Simulation summary

We ran r2SCAN+rVV10 on orthorhombic Lu(OH)2Cl [#62] and found that its cell volume per atom is 11.2 Å3/atom. Experiment gives it a volume of 11.40 Å³/atom (140 K, diffraction).

When monoclinic barium yttrium uranium sulfide (Ba2YUS6) [#14] is calculated with r2SCAN+rVV10, the E_hull is 0.0 meV per atom, the atomisation energy per atom is 5.56 eV atom⁻¹, the crystal density is 4.84 g/cm3 and the DFT+SOC formation energy is -2.244 eV atom⁻¹.

When La4C5 [Pbam] is calculated with r2SCAN, the reflection dip wavelength λ_dip is 420 nm and the R at the reflectance dip is 25 %.

When monoclinic K3TeCl [#11] is calculated with r2SCAN+rVV10, the cell volume per atom is 38.9 Å3/atom.